Calculated properties

chalcopyrite CdSiP₂, Sb_Si, substituted fraction x = 1/8 by r2SCAN -> substitution energy 2.3 eV
ScSeS [No. 2], (100) slab, 11.2 Å thin film by HSE06 -> surface energy 0.7 J/m2
TiTaSb [I4/mmm], (001) surface, 14.3 Å film by r2SCAN+SOC -> density of states within about 0.2 eV of the Fermi level 0.701 states/eV per atom
ordered W₀.₆₂₅Mo₀.₃₇₅ [No. 155], (10-10) slab, 4.1 Å thin film by HSE06 -> density of states within about 0.2 eV of the Fermi level 0.734 states/eV per atom
Bi₂Te₂Se [No. 11], (010) slab, 8.7 Å thin film by SG4 (remark: doubtful: it includes the strain energy of another functional's geometry) -> surface energy 0.3 J/m2
Y4Zn4AlPb [P4/m] by PBEsol -> theoretical band gap 0.0 eV
KTlCu₂Cl₄ [No. 23] by r2SCAN -> volume 26 Å³/atom
LuFe2Si2 [I4/mmm], (100) surface, 3.9 Å film by PET-OMat-S (machine-learned potential) -> surface energy 2.0 J/m2
V₂GaC [No. 194] by PBEsol -> volume 12 Å³/atom
C11b Cr2Al [I4/mmm], Zr substituting for Al, 1 in 9 by HSEsol -> density of states within about 0.4 eV of the Fermi level 0.460 states/eV per atom
ordered In₀.₅Ga₀.₅N, film, in (100) orientation,, ~8 Å slab cut parallel to {11-20} of the hexagonal parent structure, with Y occupying the outermost In sites by HISS -> theoretical band gap 2.6 eV
AgCd₂GaSe₄ [No. 8], (010) slab, 4.2 Å thin film by HSE06 -> mean distance to the nearest neighbour 2.442 Å, distance between the film's outermost nuclei 3.789 Å, shortest distance between two atoms 2.326 Å
Mg3BN3 [P4/mmm], Hg substituting for B, 1 in 8 by PBEsol -> substitution energy 4.4 eV
Sr₂Pd, film, in (001) orientation,, slab thickness of about 10 Å by HSE06 -> theoretical band gap 0.0 eV
Na₂H₆N₄C₄O₅F [No. 8], pair arrangement: intermediate by LDA (remark: doubtful: it includes the strain energy of another functional's geometry) -> interaction energy of the pair (negative for attraction) -0.771 eV
RuCo₂PtAl₄ [No. 166], (11-20) slab, 4.1 Å thin film by HSE06 (remark: doubtful: it includes the strain energy of another functional's geometry) -> surface energy 1.7 J/m2
In₆P₂As₃Sb [No. 156], N_P (site 1 of 2), substituted fraction x = 1/6 by PBEsol -> density of states within about 0.4 eV of the Fermi level 0.455 states/eV per atom
CsCl-type UAs, (110) slab, 7.3 Å thin film by HSEsol -> density of states within about 0.2 eV of the Fermi level 0.364 states/eV per atom, spin polarisation near the Fermi level 64.40 %
Zr₅CdPb₃ [No. 193] by r2SCAN -> density of states within about 0.4 eV of the Fermi level 0.721 states/eV per atom
Y₂Rh₃Sn₅ [No. 4] by LDA -> density of states within about 0.4 eV of the Fermi level 0.444 states/eV per atom
Ba2BiTaO6 [R-3], Ir substituting for Bi, 1 in 4 by HISS -> theoretical widest gap near the Fermi level 3.483 eV, theoretical gap between filled and empty levels 3.483 eV; vs measured: Ba2BiTaO6 (R-3): band gap 3.2 eV (film, 40 nm, optical absorption)
Y6PdCu5 [Cmmm] by r2SCAN -> lattice constant a 4.899 Å, lattice constant b 14.71 Å, lattice constant c 6.959 Å, density 6.340 g/cm³, mean distance to the nearest neighbour 2.979 Å, shortest distance between two atoms 2.971 Å
PtSe [P42/m], neutral Ne interstitial, 32-atom cell by HSE06 -> theoretical widest gap near the Fermi level 0.833 eV, theoretical gap between filled and empty levels 0.833 eV
CsRbBi₂O₅ [No. 1] by AM05 (remark: doubtful) -> hole mass (harmonic mean over directions) 1.121 m_e
MnFeSi [P-62m], (10-10) surface, 16.4 Å film by r2SCAN -> surface energy 2.3 J/m2
PdF₄, film, in (100) orientation,, ~12 Å thick, outermost F replaced by Br by vdW-DF3-opt2 -> ionization energy 7.6 eV
chalcopyrite AgGaTe₂, Au_Ag, substituted fraction x = 1/8 by PBEsol -> theoretical gap between filled and empty levels 0.150 eV
BSe [No. 164], ultrathin sheet, 2-layer by rVV10 -> cleavage energy 0.4 J/m2
Eu₂Zn₃In [No. 8] by PBEsol -> volume 22 Å³/atom
ZrAsS [No. 12], neutral Nᵢ, calculated in a cell of 30 atoms by r2SCAN -> density of states within about 0.4 eV of the Fermi level 0.120 states/eV per atom
RhNiCu₄ [No. 123], (110) slab, 7.3 Å thin film by PBEsol (remark: doubtful) -> density of states within about 0.2 eV of the Fermi level 0.999 states/eV per atom
YCo₂P₂ [No. 164], neutral Vac_Co, 30-atom cell, chemical potentials of the pure elements by PBEsol -> defect formation energy 1.9 eV